formula; symmetry; system; method; cell volume per atom [Å³/atom]; expt.
tetragonal ZrGeO4; I-4m2; biaxially strained by +4.5% in the (110) plane; GGA-PBE; 13; unstrained ZrGeO4 (I41/a): volume = 10.41 Å³/atom (diffraction)
diamond (C); -; under uniaxial strain of -1% in the [001] direction; vdW-DF-cx; 6; unstrained C (Fd-3m): volume = 5.67 Å³/atom (293 K, diffraction)
Ti8CN3; C222; at 12 GPa; GFN1-xTB (tight binding); 12; -
orthorhombic In2O3; Pbcn; -; GGA-PBEsol; 12; In2O3 (R-3c): volume = 12.61 Å³/atom (diffraction)